Calculated properties

Formula  Symmetry  Case  lab value  Theory  Remark  Result
TiMo$_{3}$S$_{4}$Te$_{4}$  P3m1  uniaxial [11-20] strain of -0.5%  -  rVV10  -  average volume per atom 22.6 Å3/atom
ZrTiMo2Si4  Pm  -  -  TM  doubtful: it includes the strain energy of another functional's geometry  ΔE$_{f}$ -0.66 eV atom⁻¹
WGeSi  P-62m  -  -  DFT-PBEsol  -  ΔE$_{f}$ 0.26 eV atom⁻¹
Ta$_{4}$SnC$_{2}$As  P-6m2  -  -  MACE-MPA-0 (machine-learned potential)  -  bulk modulus K 214 GPa
K2Rb2SeSO6  P3m1  -  -  SevenNet-0 (machine-learned potential)  -  ΔE$_{f}$ -1.63 eV atom⁻¹
Ce$_{2}$AuZnSi$_{2}$  P-6m2  -  -  DFT (r2SCAN)  doubtful: the cell isn't fully relaxed  ΔE$_{f}$ -0.71 eV atom⁻¹
AuAgIn  P4/nmm  -  -  PET-OMat-S (machine-learned potential)  -  single-crystal elastic constant C44 14.73 GPa; ν$_{VRH}$ 0.446
Zr$_{3}$Pt$_{4}$Sb$_{4}$  I-42m  -  -  DFT-PBEsol  -  single-crystal elastic constant C13 97.15 GPa; single-crystal elastic constant C33 180.5 GPa; single-crystal elastic constant C44 56.79 GPa; ν$_{VRH}$ 0.320; longitudinal sound velocity v$_{l}$ (polycrystalline) 4.369 km s⁻¹; polycrystalline transverse sound velocity 2.250 km s⁻¹
WRuN$_{2}$  P3m1  -  -  PET-MAD-S 1.6 (machine-learned potential)  doubtful: it relaxed to a cell whose proportions differ from the given one's by over 8%; without LO-TO splitting  top zone-centre optical mode 729 cm-1
Sr$_{2}$AuCuAs$_{2}$  P-6m2  -  -  WC  -  ΔE$_{f}$ -0.86 eV atom⁻¹
C49 hafnium digermanide  -  under biaxial strain of -1.5% in the (001) plane  unstrained HfGe2 (Cmcm): volume = 18.03 Å³/atom (diffraction)  r2SCAN+D3(BJ)-ATM  -  average volume per atom 17.2 Å3/atom
ordered Ta$_{3}$Te$_{1.5}$S$_{0.5}$  Amm2  -  -  r2SCAN+D3(BJ)  doubtful  density of states within about 0.2 eV of the Fermi energy 0.577 states/eV per atom
ordered Mg$_{0.5}$Zn$_{0.5}$S$_{0.5}$Se$_{0.5}$  R3m  under biaxial strain of -1.6% in the (10-10) plane  -  DFT (LDA)  -  computed minimum direct energy gap 1.980 eV
Mg3BN3  P4/mmm  -  -  hybrid DFT (HSE06)  -  frequency of the lowest Γ-point optical mode (negative values denote imaginary frequencies) 151.4 cm-1
MoNi$_{3}$Zn$_{2}$  P4/mmm  -  -  LDA (VWN)  -  density of states within about 0.2 eV of the Fermi energy 0.603 states/eV per atom
W$_{2}$TiMoTe$_{8}$  Pmm2  -  -  hybrid DFT (HSE06)  -  computed bandgap energy 0.00 eV